Simulation summary

crystal; space group; case; method; result; measured
NaGa4; I4/mmm; +1% uniaxial strain along [001]; DFT-PBEsol; "unit-cell edge length a 4.202 Å; volumetric mass density 5.010 g/cc; average nearest-neighbour interatomic distance 2.699 Å; longest Ga bond length in the first coordination shell 2.629 Å; avg. transverse strain ε_T -0.227 %"; unstrained NaGa4 (I4/mmm): a = 4.226, c = 11.263 Å
monoclinic Sn5CdS6; Pm; -1.5% biaxial strain in the (010) plane; r2SCAN+rVV10; "unit-cell edge length a 5.864 Å; cell parameter along the b axis 4.034 Å; length of lattice vector c 11.90 Å; volumetric mass density 5.370 g/cc; average nearest-neighbour interatomic distance 2.614 Å; shortest S–neighbor distance in the first coordination shell 2.552 Å"; -
SiGe; P-6m2; -; DFT-PBEsol; "unit-cell edge length a 3.913 Å; length of lattice vector c 12.84 Å; volumetric mass density 3.927 g/cc; average nearest-neighbour interatomic distance 2.393 Å; shortest distance between silicon and a neighbouring atom 2.378 Å"; -
Ho2Zr7Co2Ge4; P4/mbm; -; DFT-PBE; "unit-cell edge length a 12.63 Å; length of lattice vector c 3.788 Å"; -